Calculated properties

PBE+U gives GeZr2SiO8 (Cmm2) a me* of 0.83 m_e. PBE+U predicts that GdNiCu8Ge2 (I41/amd) has a mean atomic volume of 14.0 Å³/atom. optB88-vdW gives CuYOS (R3m) (remark: doubtful) a hole effective mass (harmonic mean over directions) of 0.366 m_e. PBE predicts that MnFe2Ni3 (P4/mmm) (+1% biaxial strain in the (001) plane) (remark: doubtful) has a strain energy Es of -1.646 meV atom⁻¹ and a mean in-plane stress σ∥ (positive = tensile) of -2.881 GPa. r2SCAN gives Tl2As2SnS6 (P-3) (+1.2% biaxial strain in the (0001) plane) a strain energy Es of 2.506 meV atom⁻¹ and a mean in-plane stress σ∥ (positive = tensile) of 1.319 GPa. LDA predicts that CaCdZn10 (P6/mmm) (remark: doubtful) has an average DOS within approximately ±0.4 eV of the Fermi level of 0.343 states/eV per atom. PBE gives HAuO2 (Pmn21) (at 10 GPa) an average DOS within approximately ±0.2 eV of the Fermi level of 0.397 states/eV per atom. PBE gives GaAl2N3 (P3m1) (+1% uniaxial strain along [0001]) a me* of 0.23 m_e. MACE-MPA-0 (machine-learned potential) predicts that Hg3STe2 (P-3m1) has a lowest optical-branch frequency at the BZ center (negative for an imaginary mode) of -86.79 1/cm. PBEsol predicts that a sheet of InGa5Te6 (-1.2% biaxial strain in its plane) has a hole effective mass (harmonic mean over directions) of 0.353 m_e, a strain energy Es of 2.127 meV atom⁻¹ and an average in-plane stress (tensile positive) of -0.668 N/m. CHGNet 0.3.0+D3(BJ) (machine-learned potential) predicts that Sr2PbSnO6 (C2/m) (+4.5% biaxial strain in the (001) plane) has a strain energy Es of 25.73 meV atom⁻¹ and a mean in-plane stress σ∥ (positive = tensile) of 6.264 GPa. r2SCAN predicts that Ba4PbZr5O15 (Cmmm) has a formation enthalpy of -3.41 eV/atom. PBE predicts that wurtzite HgS (-3.6% uniaxial strain along [11-20]) has a ⟨ε⊥⟩ of 1.247 %. r2SCAN gives a two-dimensional structure of PtSSe a formation enthalpy of -0.43 eV/atom. PET-OMat-S (machine-learned potential) gives CdHgSSe (P3m1) an elastic modulus C44 of 13.05 GPa, a Poisson's ratio νH in the Hill approximation of 0.356, an isotropic aggregate VP of 3.280 km/s, a vt (polycrystal) of 1.551 km/s and an elastic Debye temperature θD of 170.2 K. PET-MAD-S 1.6 (machine-learned potential) gives Si3As4 (I-43d) a mean atomic volume of 21.3 Å³/atom. PBEsol predicts that Ge-III has a ΔE relative to P63/mmc of 105.2 meV atom⁻¹. PBEsol predicts that Ta4Co6RhCu (Cm) (at 4.5 GPa) has an average DOS within approximately ±0.4 eV of the Fermi level of 1.252 states/eV per atom, a spin polarisation near the Fermi level of -7.45 % and a largest atomic spin magnetic moment of 0.827 Bohr magnetons. LDA gives LaBiAl2O6 (P42/mcm) a hole effective mass (harmonic mean over directions) of 1.210 m_e and a relative energy E_rel (reference: I-42m ordering) of 2.729 meV atom⁻¹. SevenNet-0 (machine-learned potential) predicts that IrAgCuIn (Pmmm) has a bulk elastic modulus of 134 GPa. PBEsol gives Ta2WMo2 (I4mm) (-1.5% biaxial strain in the (001) plane) a mean atomic volume of 15.9 Å³/atom. B3LYP predicts that sinoite (Si2N2O) has a calculated lowest direct band-gap energy E_dir of 6.799 eV. MACE-MPA-0 (machine-learned potential) predicts that La2Bi (I4/mmm) (+2.25% biaxial strain in the (001) plane) has a strain energy Es of 8.241 meV atom⁻¹ and a mean in-plane stress σ∥ (positive = tensile) of 1.622 GPa. r²SCAN+D3(BJ) predicts that Al2PAs (R3m) (-1% biaxial strain in the (0001) plane) has a strain energy Es of 2.616 meV atom⁻¹ and a mean in-plane stress σ∥ (positive = tensile) of -1.963 GPa. PBE gives BiRuLa2O6 (R3) (at 2.5 GPa) a net magnetic moment μ of 0.10 μB/atom. Stillinger-Weber (force field) gives HgTe (P63mc) a mean atomic volume of 33.7 Å³/atom. Experimentally, HgTe (F-43m) has a volume of 33.85 Å³/atom (diffraction). PBEsol gives K4Ag2AsBi (Amm2) (-1.5% biaxial strain in the (001) plane) (remark: without LO-TO splitting) a highest phonon wavenumber at q = 0 (without LO–TO splitting) of 212 1/cm. PBE gives MnRhNiSn (F-43m) an average DOS within approximately ±0.2 eV of the Fermi level of 0.732 states/eV per atom, a mean Fermi speed of 4.140 10⁵ m/s, a spin polarisation near the Fermi level of -32.97 % and a largest atomic spin magnetic moment of 3.769 Bohr magnetons. r2SCAN gives Co3Ag2Cu (P3m1) (remark: doubtful: it includes the strain energy of another functional's geometry) a formation enthalpy of 0.27 eV/atom. r2SCAN predicts that NbMoGe2Si2 (F222) (-0.75% uniaxial strain along [100]) has a lattice parameter along the a axis of 4.751 Å, a b lattice parameter of 8.650 Å, a unit-cell edge length c of 8.684 Å, a density of 7.264 g/cc, a mean nearest-neighbor separation of 2.556 Å and a min. Si–1NN distance of 2.532 Å. PET-MAD-S 1.6 (machine-learned potential) gives Hf2Mo2CN3 (P-6m2) (-1.5% uniaxial strain along [11-20]) a mean atomic volume of 11.0 Å³/atom. EAM (force field) gives Ni3Fe (R-3m) (+3% biaxial strain in the (0001) plane) a mean atomic volume of 11.2 Å³/atom. As measured, unstrained Ni3Fe (Pm-3m) has a volume of 11.14 Å³/atom (diffraction).